## In2BSbAs2 [Imm2], -0.75% biaxial strain in the (001) plane
PBEsol results
a-axis length: 4.020 Å
b: 12.01 Å
cell length c: 5.980 Å
ρ: 5.889 g/cm³
average distance from each atom to its closest neighbor: 2.301 Å
shortest B nearest-neighbour distance: 2.071 Å

## Ru2PtNi [No. 10], external pressure of 5 GPa
PBEsol results
a-axis length: 4.519 Å
b: 2.646 Å
cell length c: 4.572 Å
ρ: 14.64 g/cm³
average distance from each atom to its closest neighbor: 2.618 Å
⟨dNN⟩ (Pt site, 12-fold coordination): 2.635 Å

## SbVTe4, free-standing 2D crystal
PBE results
a-axis length: 3.763 Å
b: 7.327 Å
average distance from each atom to its closest neighbor: 2.768 Å
height difference Δz between the highest and lowest atoms: 3.435 Å
shortest Te nearest-neighbour distance: 2.708 Å
d_max from Te to its first coordination shell: 2.992 Å

## ZnSnCSe [No. 24], -1.5% uniaxial strain parallel to [010]
PBE results
a-axis length: 5.282 Å
b: 5.246 Å
cell length c: 11.44 Å
ρ: 5.763 g/cm³
average distance from each atom to its closest neighbor: 2.231 Å
shortest C nearest-neighbour distance: 2.055 Å

## SrAl2ZrO6 [No. 123], external pressure of 2 GPa
r²SCAN results
a-axis length: 3.673 Å
cell length c: 7.354 Å
ρ: 5.503 g/cm³
average distance from each atom to its closest neighbor: 1.974 Å
shortest Al nearest-neighbour distance: 1.815 Å
d_max from Al to its first coordination shell: 1.862 Å

## Mn2ZnAl [No. 123], +1.6% uniaxial strain parallel to [001]
PBEsol results
a-axis length: 2.692 Å
cell length c: 7.085 Å
ρ: 6.542 g/cm³
average distance from each atom to its closest neighbor: 2.599 Å
shortest Mn nearest-neighbour distance: 2.598 Å
d_max from Mn to its first coordination shell: 2.692 Å

## ZnCdW2O6 [No. 155], (0001) biaxial strain, ε = -3%
PBEsol results
a-axis length: 5.368 Å
cell length c: 13.38 Å
ρ: 9.569 g/cm³
average distance from each atom to its closest neighbor: 2.001 Å
shortest Zn nearest-neighbour distance: 1.998 Å
d_max from Zn to its first coordination shell: 1.998 Å

## Ta4VC5 [No. 12], external pressure of 9 GPa
r²SCAN results
a-axis length: 10.29 Å
b: 3.097 Å
cell length c: 7.587 Å
ρ: 13.17 g/cm³
average distance from each atom to its closest neighbor: 2.150 Å
shortest V nearest-neighbour distance: 2.163 Å

## CuAu-ordered GaAlN2 [No. 115], -3% uniaxial strain parallel to [001]
PBEsol results
a-axis length: 3.177 Å
cell length c: 4.292 Å
ρ: 4.782 g/cm³
average distance from each atom to its closest neighbor: 1.904 Å
shortest N nearest-neighbour distance: 1.890 Å
d_max from N to its first coordination shell: 1.944 Å

## PZT 50/50 (Pb2ZrTiO6) [No. 38]
PBEsol results
a-axis length: 7.934 Å
b: 5.771 Å
cell length c: 5.939 Å
ρ: 7.933 g/cm³
average distance from each atom to its closest neighbor: 2.013 Å

## PbIn2ZrO6 [No. 155], external pressure of 1.5 GPa
r²SCAN results
a-axis length: 5.781 Å
cell length c: 13.92 Å
ρ: 7.714 g/cm³
average distance from each atom to its closest neighbor: 2.087 Å
shortest Pb nearest-neighbour distance: 2.372 Å
d_max from Pb to its first coordination shell: 2.372 Å

## PbSiGe2 [No. 25]
PBEsol results
a-axis length: 4.145 Å
b: 4.188 Å
cell length c: 5.988 Å
ρ: 6.079 g/cm³
average distance from each atom to its closest neighbor: 2.514 Å

## delta′-niobium nitride [No. 194]
PBEsol results
a-axis length: 2.903 Å
cell length c: 5.817 Å
ρ: 8.365 g/cm³
average distance from each atom to its closest neighbor: 2.219 Å
observed: a = 2.968, c = 5.535 Å (δ', anti-NiAs type, nominal formula, NbNx); NbN (phase not stated): density 8.41 g/cm³ (X-ray)

## Ni4GeSi [No. 187], external pressure of 6 GPa
PBE results
a-axis length: 3.936 Å
cell length c: 4.985 Å
ρ: 8.329 g/cm³
average distance from each atom to its closest neighbor: 2.331 Å
shortest Ge nearest-neighbour distance: 2.272 Å
d_max from Ge to its first coordination shell: 2.602 Å

## YScMn2O6 [No. 164]
PBE results
remark: not the ground state
a-axis length: 3.508 Å
cell length c: 11.32 Å
ρ: 4.674 g/cm³
average distance from each atom to its closest neighbor: 1.983 Å

## InAl2Sb3 [Cm]
PBE results
a-axis length: 23.36 Å
b: 4.507 Å
cell length c: 7.776 Å
ρ: 4.592 g/cm³
average distance from each atom to its closest neighbor: 2.719 Å

## La2YAl3O9 [Cmmm]
PBE results
a-axis length: 5.355 Å
b: 16.05 Å
cell length c: 3.784 Å
ρ: 6.042 g/cm³
average distance from each atom to its closest neighbor: 2.040 Å
shortest Al nearest-neighbour distance: 1.884 Å

## Al3BN4 [No. 6], external pressure of 6 GPa
PBE results
a-axis length: 4.765 Å
b: 2.977 Å
cell length c: 5.184 Å
ρ: 3.338 g/cm³
average distance from each atom to its closest neighbor: 1.727 Å
shortest Al nearest-neighbour distance: 1.828 Å

## Cd3BeS3Se [No. 160]
r²SCAN results
a-axis length: 8.007 Å
cell length c: 9.935 Å
ρ: 4.708 g/cm³
average distance from each atom to its closest neighbor: 2.313 Å
shortest Be nearest-neighbour distance: 2.151 Å
d_max from Be to its first coordination shell: 2.292 Å

## Ca4SnPbO8 [No. 10], (100) biaxial strain, ε = -3%
r²SCAN results
a-axis length: 5.916 Å
b: 3.233 Å
cell length c: 9.479 Å
ρ: 5.626 g/cm³
average distance from each atom to its closest neighbor: 2.172 Å
shortest O nearest-neighbour distance: 2.016 Å

## strontium stannate (SrSnO3) [No. 127], (001) biaxial strain, ε = -2.25%
PBE results
a-axis length: 5.615 Å
cell length c: 4.252 Å
ρ: 6.300 g/cm³
average distance from each atom to its closest neighbor: 2.172 Å
shortest Sr nearest-neighbour distance: 2.602 Å
d_max from Sr to its first coordination shell: 2.808 Å
observed: unstrained SrSnO3 (orthorhombic, Pnma): density 6.56 g/cm³ (powder, X-ray density)

## FeVN2Cl2 [No. 187]
rev-vdW-DF2 results
a-axis length: 3.172 Å
cell length c: 10.54 Å
ρ: 3.720 g/cm³
average distance from each atom to its closest neighbor: 2.045 Å
shortest Fe nearest-neighbour distance: 2.415 Å
d_max from Fe to its first coordination shell: 2.415 Å

## CdS [P3m1], -1.5% biaxial strain in the (0001) plane
r²SCAN results
a-axis length: 4.099 Å
cell length c: 34.42 Å
ρ: 4.789 g/cm³
average distance from each atom to its closest neighbor: 2.533 Å
shortest S nearest-neighbour distance: 2.533 Å
d_max from S to its first coordination shell: 2.538 Å
observed: unstrained CdS (hexagonal, P63mc): density 4.826 g/cm³ (single crystal, 298 K)

## EuCo2Si2 [No. 139], (001) biaxial strain, ε = -3%
PBE results
a-axis length: 3.797 Å
cell length c: 10.36 Å
ρ: 7.248 g/cm³
average distance from each atom to its closest neighbor: 2.404 Å
shortest Si nearest-neighbour distance: 2.249 Å
d_max from Si to its first coordination shell: 2.249 Å
observed: unstrained EuCo2Si2 (I4/mmm): a = 3.922, c = 9.836 Å (300 K, synchrotron powder diffraction)